Computed values

| formula | space group | system | theory | remark | result | measured |
|---|---|---|---|---|---|---|
| hcp Cu | P63/mmc | (0001) surface, 6.2 Å film | DFT-PBEsol | - | E$_{vac}$ − E$_F$ 4.85 eV | Cu (phase not stated): work function = 4.65 eV (polycrystal or average over low-index faces) |
| Ti4HfRuC2N4 | C2 | - | DFT-r2SCAN | - | formation energy per atom -1.29 eV/atom | - |
| gamma-germanium(IV) nitride | - | aluminum substitutional on germanium (4-fold site), 1-in-12 replacement | DFT-r2SCAN | doubtful: it includes the strain energy of another functional's geometry | energy of substitution -1.14 eV | - |
| BaLi2GeS4 | I-42m | neutral Li vacancy, 32-atom cell | DFT-r2SCAN | - | average outward breathing displacement of the defect's nearest neighbours 0.084 Å; largest displacement magnitude among host-lattice atoms 0.091 Å | - |
| lutetium tantalate (LuTaO$_4$) | C2/m | - | DFT-PBE | - | effective mass of electrons 1.06 m_0 | - |
| ordered Sn$_{0.5}$Ge$_{0.5}$STe$_{0.25}$Se$_{0.75}$ | - | freestanding sheet | PBE+D3(BJ) | doubtful | E$_{vac}$ − E$_F$ 5.24 eV | - |
| ordered Hf$_{0.25}$Zr$_{0.75}$N | P$\bar{6}$m2 | boron substitutional on nitrogen (next to 3 Hf and 3 Zr), 1-in-16 replacement | DFT-r2SCAN | doubtful | energy of substitution 3.17 eV | - |
| NiZnGa$_2$ | P$\bar{3}$m1 | (10$\bar{1}$0) slab, 13.3 Å slab | DFT-PBEsol | - | average nearest-neighbour interatomic distance 2.365 Å; film thickness t from the outermost nuclear positions 11.36 Å; shortest interatomic distance d$_{min}$ 2.297 Å | - |
| pyrite-type platinum diphosphide | - | (001) slab, 8.5 Å slab | DFT-PBEsol | - | average nearest-neighbour interatomic distance 2.236 Å; film thickness t from the outermost nuclear positions 6.755 Å; shortest interatomic distance d$_{min}$ 2.184 Å | - |
| Ge3SSeTe(010) slab | Cm | film thickness 5.9 Å | HSE06@PBE | - | electron affinity 4.04 eV | - |
| gallium germanium telluride (GaGeTe) | - | neutral antisite germanium on the tellurium sublattice in a sheet, 24-site supercell, all Δμ = 0 relative to the elemental phases | MS2 | doubtful: it includes the strain energy of another functional's geometry | formation enthalpy 1.92 eV | - |
| AgCrTe$_2$ | R3m | (11$\bar{2}$0) slab, 6.2 Å slab | DFT-r2SCAN | - | E$_{vac}$ − E$_F$ 5.09 eV | - |
| WMoC | P3m1 | (11-20) surface, 7.6 Å film | DFT-PBEsol | - | surface energy 3.52 J m⁻² | - |
| MgZn3O4 | Pm-3m | neutral Zn-on-Mg antisite, 32-atom cell | DFT (LDA) | - | calculated maximum gap around the Fermi energy 1.148 eV; calculated HOMO-LUMO gap 1.148 eV | Mg0.25Zn0.75O (alloy, wurtzite, P63mc): band gap = 3.8 eV (film, 300 K, optical absorption) |
| ScCu$_3$In$_2$O$_6$ | C2/m | - | DFT-PBEsol | without LO-TO splitting | maximum zone-center phonon frequency (no LO-TO splitting) 665 cm-1 | - |
| LuYOsAg | F$\bar{4}$3m | (110) slab, 7.2 Å slab | DFT-PBEsol | - | E$_{vac}$ − E$_F$ 3.72 eV | - |